Simulation summary

1. CaPd2Sn (R-3m), +3% uniaxial strain along [1-100]: DFT-PBEsol density of states within about 0.2 eV of the Fermi level 0.492 states/eV per atom, mean Fermi velocity 6.988 10⁵ m/s, energy relative to the unstrained cell 5.440 meV/atom, uniaxial stress, positive in tension 2.971 GPa
2. half-Heusler BiMgCu, at 3 GPa: rSCAN density of states within about 0.2 eV of the Fermi level 0.151 states/eV per atom, mean Fermi velocity 7.942 10⁵ m/s
3. SnGe (I212121): DFT-PBEsol calculated band gap 0.00 eV
4. SnTaSe2 (P-6m2), -2.25% uniaxial strain along [1-100]: DFT-r2SCAN lowest optical phonon at the zone centre (negative if imaginary) 32.07 cm⁻¹
5. ThK2GeSeS3 (Pm), on the lattice of K2ThSnSeS3: DFT-r2SCAN (remark: without LO-TO splitting) top optical phonon 282 cm-1
6. Ag4Mg2La (I4/mmm), on the lattice of SrMg2Ag4: DFT (LDA) (remark: doubtful) density of states within about 0.2 eV of the Fermi level 0.536 states/eV per atom
7. WZ aluminum arsenide: r2SCAN0 calculated band gap 3.29 eV; vs experiment: AlAs (F-43m): band gap = 2.16 eV (298 K)
8. Sn3S2BrCl (Cm), on the lattice of Pb3S2BrCl: DFT-HSE06 lowest optical phonon at the zone centre (negative if imaginary) -55.78 cm⁻¹
9. SiC (silicon carbide) (P3m1), +1.5% uniaxial strain along [11-20]: HISS calculated band gap 3.00 eV; vs experiment: unstrained SiC (hexagonal, P63mc): band gap = 3.26 eV
10. GdScO3 (Pnma), +1% uniaxial strain along [100]: rigid-ion Morse (force field) (remark: without LO-TO splitting) top optical phonon 724 cm-1; vs experiment: unstrained GdScO3 (Pnma): highest zone-centre phonon = 669 cm⁻¹ (single crystal, polarized Raman scattering at room temperature)
11. LuMg3 (Fm-3m): DFT-PBEsol (remark: without LO-TO splitting) top optical phonon 241 cm-1
12. AlPd2La (R-3m): HISS volume 20.9 Å³/atom
13. B19′ TiNi, +1.2% shear strain between [100] and [010]: DFT-HSE06 calculated band gap 0.00 eV; vs experiment: unstrained TiNi (martensite, P21/m): band gap = 0 eV (metallic, no gap)
14. Ba2Zn2SiGa (P-6m2): DFT-PBEsol resistivity times mean free path, ρλ (in the basal plane) 17.28 10⁻¹⁶ Ω m², resistivity times mean free path, ρλ (along c) 258.1 10⁻¹⁶ Ω m², Poisson's ratio (Hill average) 0.281, longitudinal speed of sound in a polycrystal 3.722 km/s, transverse speed of sound in a polycrystal 2.054 km/s, elastic Debye temperature 228.2 K
15. Sn3SeS5 (P3m1), -0.75% biaxial strain in the (0001) plane: HSE06+D3(BJ) (remark: without LO-TO splitting) top optical phonon 377 cm-1
16. Bi2SrBaO2Te3 (Cm): DFT-HSE06 (remark: without LO-TO splitting) top optical phonon 523 cm-1
17. CdIn2S4 (I-42m), +3% shear strain between [001] and [100]: HLE17 calculated smallest direct gap 2.083 eV; vs experiment: unstrained CdIn2S4 (Fd-3m): smallest direct gap = 2.5 eV (300 K, reflectivity)
18. Sc4CdC2S (P-6m2): optPBE-vdW density of states within about 0.2 eV of the Fermi level 0.624 states/eV per atom
19. Nb2LuLaO8 (Cm), +2% biaxial strain in the (001) plane: DFT-r2SCAN volume 13.7 Å³/atom
20. Ba2Ag2AsBi (P-6m2): DFT-r2SCAN volume 30.7 Å³/atom
21. RuIr (Pm-3m): MACE-MPA-0 (machine-learned potential) (remark: without LO-TO splitting) top optical phonon 116 cm-1
22. PbSnSSe (Cm): r2SCAN0 volume 27.8 Å³/atom
23. SnTeS4 (P2/m): MVS calculated smallest direct gap 1.488 eV
24. Pd2V (Cmcm): DFT-PBEsol energy of formation -0.27 eV/atom